Computed values

ordered Ba$_{0.25}$Sr$_{0.75}$S [P4/mmm], neutral Sr vacancy (V$_{\mathrm{Sr}}$) (site 2 of 2), 32-atom simulation cell by r²SCAN (remark: doubtful: the moment doesn't fit the electron count, so bands are partly filled on this k-mesh) → calculated maximum bandgap in the neighbourhood of the Fermi energy 2.773 eV, calculated E$_{LUMO}$ − E$_{HOMO}$ 0.000 eV
Sn$_3$GeSSe$_7$ [P3m1] by RS-DDH → calculated maximum bandgap in the neighbourhood of the Fermi energy 0.817 eV, calculated E$_{LUMO}$ − E$_{HOMO}$ 0.817 eV
BiLa$_3$O$_3$ [C2/m], substitutional S impurity at the O site (S$_{\mathrm{O}}$) (site 3 of 3), with 16.7% sulfur by evGW0@PBEsol → calculated maximum bandgap in the neighbourhood of the Fermi energy 0.903 eV, calculated E$_{LUMO}$ − E$_{HOMO}$ 0.903 eV
Cd$_6$S$_2$Se$_3$Te [Cm] by PBEsol → calculated maximum bandgap in the neighbourhood of the Fermi energy 0.293 eV, calculated E$_{LUMO}$ − E$_{HOMO}$ 0.293 eV
Mg2TiO4 [P4122], Ca substituting for Mg (6-fold site), 1 in 8 by mTASK → calculated maximum bandgap in the neighbourhood of the Fermi energy 4.596 eV, calculated E$_{LUMO}$ − E$_{HOMO}$ 4.596 eV
Hf$_2$PbBaO$_6$ [Amm2] by vdW-DF3-opt2 → calculated maximum bandgap in the neighbourhood of the Fermi energy 3.677 eV, calculated E$_{LUMO}$ − E$_{HOMO}$ 3.677 eV
silica [P6$_3$22], substitutional Ir impurity at the Si site (Ir$_{\mathrm{Si}}$), substituted fraction x = 1/12 by HSE06 (remark: doubtful) → calculated maximum bandgap in the neighbourhood of the Fermi energy 2.386 eV [measured: undoped SiO2 (quartz, P3121): band gap = 9.0 eV (approximate)]
ordered CdS$_{0.2}$Se$_{0.8}$ [I$\bar{4}$], neutral Cu interstitial defect (Cu$_{\mathrm{i}}$), 30-atom simulation cell by vdW-DF3-opt1 → calculated maximum bandgap in the neighbourhood of the Fermi energy 0.205 eV, calculated E$_{LUMO}$ − E$_{HOMO}$ 0.000 eV
ferroelectric KDP (potassium dihydrogen phosphate), substitutional As impurity at the P site (As$_{\mathrm{P}}$), substituted fraction x = 1/4 by PBEsol → calculated maximum bandgap in the neighbourhood of the Fermi energy 4.856 eV, calculated E$_{LUMO}$ − E$_{HOMO}$ 4.856 eV [measured: undoped KH2PO4 (I-42d): optical gap = 7.0 eV (approximate one-photon absorption edge)]
ZnY$_2$O$_4$ [C2/m], substitutional Ga impurity at the Zn site (Ga$_{\mathrm{Zn}}$), substituted fraction x = 1/4 by r²SCAN → calculated maximum bandgap in the neighbourhood of the Fermi energy 1.876 eV, calculated E$_{LUMO}$ − E$_{HOMO}$ 0.484 eV
Ba2SeH2 [P-3m1], neutral H vacancy, 30-atom cell by HSE06 → calculated maximum bandgap in the neighbourhood of the Fermi energy 2.360 eV, calculated E$_{LUMO}$ − E$_{HOMO}$ 0.394 eV, net μ$_{spin}$ per cell 1 μB, maximum spin magnetic moment on a single atom 0.039 μB
zirconium silicate [I4$_1$/amd], substitutional Sb impurity at the Si site (Sb$_{\mathrm{Si}}$), substituted fraction x = 1/6 by r2SCAN+rVV10 → calculated maximum bandgap in the neighbourhood of the Fermi energy 2.751 eV, calculated E$_{LUMO}$ − E$_{HOMO}$ 0.082 eV [measured: undoped ZrSiO4 (I41/amd): band gap = 7.1 eV (estimate from synchrotron-excited luminescence spectra)]
MgCdSe2 [P-4m2], Sb substituting for Se, 1 in 16 by DD-r2SCANH (remark: doubtful) → calculated maximum bandgap in the neighbourhood of the Fermi energy 1.365 eV
ordered Mg$_{0.125}$Cd$_{0.875}$O [P3m1] by HSE06 → calculated maximum bandgap in the neighbourhood of the Fermi energy 1.475 eV, calculated E$_{LUMO}$ − E$_{HOMO}$ 1.475 eV
stannite HgCu$_2$SiTe$_4$ [I$\bar{4}$2m] by AK13 → calculated maximum bandgap in the neighbourhood of the Fermi energy 0.474 eV, calculated E$_{LUMO}$ − E$_{HOMO}$ 0.474 eV
AlBN$_2$ [P$\bar{4}$m2], neutral Al vacancy (V$_{\mathrm{Al}}$), 32-atom simulation cell by HSE06 (remark: doubtful: a hybrid seldom loses a moment, so this one has probably kept a false state from its start) → calculated maximum bandgap in the neighbourhood of the Fermi energy 2.912 eV, calculated E$_{LUMO}$ − E$_{HOMO}$ 0.000 eV, net μ$_{spin}$ per cell 0.000 μB, maximum spin magnetic moment on a single atom 0.000 μB